Calculated properties

When the (112) surface of Ni6CuAl [P4/mmm] (sites: 1) is calculated with RPA, on RPBE's structures, the hydrogen adsorption energy in the random phase approximation is -0.59 eV.
When chalcopyrite ZnGeP2 [I-42d] is calculated with hybrid DFT (HSE06), the minimum swap energy ΔE_swap over pairs of unlike atoms is 1.13 eV.
When the (102) tetragonal CoNiPt₂ surface [P4/mmm] is calculated with DFT (r2SCAN) (remark: on (102), with the saddle 0.58 eV below the gas), the dissociative adsorption barrier of gas-phase H₂S (r2SCAN) is 0.00 eV.
When hexagonal ScPt₂B [P6₂22] is calculated with DFT (r2SCAN), the E_f is -1.01 eV per atom.
We ran DFT (r2SCAN) on the (011̄8) rhombohedral MgSn₂O₃ surface [R3̄] and found that its surface energy γ is 0.06 J m-2.
We ran hybrid DFT (HSE06) on wurtzite LiBr and found that its calculated energy band gap is 6.21 eV. Experiment gives LiBr (Fm-3m) a band gap of 7.6 eV.
When the (100) surface of Hf4GaSi [P4/mcc] is calculated with RPBE (remark: on (100), with the saddle 2.30 eV below the gas), the RPBE energy barrier for dissociative chemisorption of N₂(g) is 0.00 eV.
We ran DFT (r2SCAN) on cubic Ba₂HfTiO₆ [Fm3̄m] and found that its density is 7.29 g/cm^3, its E_hull (compound itself excluded from the hull) is 5 meV per atom and its E_coh is 6.74 eV per atom.
When the (112) monoclinic TlAgCdTe₃ surface [Cm] is calculated with r2SCAN+rVV10, the surface energy γ is 0.36 J m-2.
We ran hybrid DFT (HSE06) on monoclinic Tb₂(CN₂)₃ [C2/m] (remark: 4f levels left out) and found that its calculated Eg (direct) is 3.77 eV.
When CaIrGa3 [Pm-3m] is calculated with DFT (r2SCAN), the mean atomic volume is 17.4 Å³/atom.
We ran revTPSS on tetragonal Ti₇W₈ [P4₂/mnm] and found that its net magnetic moment μ is 0.00 μB per atom.
We ran DFT (r2SCAN) on monoclinic AlGe [P2₁/c] and found that its density is 3.93 g/cm^3, its E_hull (compound itself excluded from the hull) is 35 meV per atom and its E_coh is 3.70 eV per atom.
We ran r2SCAN+rVV10 on pyrite-type MgTe2 [Pa-3] and found that its calculated energy band gap is 1.32 eV.
When tetragonal ZrTaN₂ [P4/mmm] is calculated with DFT (r2SCAN), the net magnetic moment μ is 0.00 μB per atom.
We ran hybrid DFT (HSE06) on CrGeSbO6 [P42nm] and found that its net magnetic moment μ is 0.00 μB per atom.
We ran DFT (r2SCAN) on rhombohedral Ca₃Ag₂Al₇ [R3̄m] and found that its density is 3.60 g/cm^3, its E_hull (compound itself excluded from the hull) is -6 meV per atom, its E_coh is 3.43 eV per atom and its N(EF) is 0.38 per eV per atom.
We ran DFT-PBEsol on monoclinic La₃Mg₇Ir₄ [C2/m] and found that its bulk modulus K is 77 GPa.
We ran r2SCAN+rVV10 on the (011) orthorhombic SrZnO₂ surface [Pnma] and found that its surface energy γ is 1.40 J m-2.
We ran r2SCAN+U on orthorhombic ScWO₄ [Cmmm] and found that its net magnetic moment μ is 0.00 μB per atom.
When a Mg interstitial in beta-MgMoO₄ is calculated with the study of a defect (r2SCAN, against HSE06's band edges), the ΔEf of the defect at midgap under optimal growth conditions for its formation is 0.93 eV and the formation energy of the interstitial with the Fermi level at midgap, referenced to the pure element is -2.59 eV.
When ZrCoZn [Imma] is calculated with DFT (r2SCAN), the shear modulus is 66 GPa and the elastic modulus is 167 GPa.
We ran DFT (r2SCAN) on the (001) orthorhombic Mn₄Fe₃Al surface [Immm] and found that its Ead of F using r²SCAN is -1.591 eV.
When the (201̄) monoclinic BiCd₄O(BO₃)₃ surface [Cm] is calculated with HSE06, as a correction to r2SCAN, the E_vac − EC (HSE06) is 2.74 eV and the ionisation energy calculated with HSE06 is 6.30 eV.
We ran DFT (r2SCAN) on the (100) surface of Co10AlB3 [Fm-3m] and found that its surface energy γ is 2.72 J m-2.
When the (101) monoclinic Sc₅O₇ surface [C2/m] is calculated with DFT (r2SCAN) (remark: on (101), nearest to Sc), the dissociative adsorption barrier of gas-phase H₂ (r2SCAN) is 0.001 eV.
We ran the study of a defect in HSE06 (with r2SCAN's lattice and size correction) on F on O's site in Sc6WO12 [R-3] and found that its donor ionisation energy EC − ED calculated with HSE06 is 0.93 eV and its min(ET − EV, EC − ET) for the deepest defect level in HSE06 is 0.93 eV.
When CaSc5Pd6 [P4/mmm] is calculated with DFT (r2SCAN), the shear modulus is 37 GPa and the elastic modulus is 98 GPa.
When monoclinic SrLa₈Ir₅ [C2/m] is calculated with DFT (r2SCAN), the net magnetic moment μ is 0.00 μB per atom.
When the (110) orthorhombic Mo₄N₃ surface [Imm2] is calculated with DFT-PBEsol, the surface energy γ is 2.66 J m-2.
When tetragonal Sc₂CuGa₈ [P4/mmm] is calculated with BEEF-vdW, the mean atomic volume is 17.7 Å³/atom.
When an O interstitial in orthorhombic ScFeB₄ [Pbam] is calculated with DFT (r2SCAN) (remark: with the framework broken), the O binding energy (one added atom) is 0.60 eV.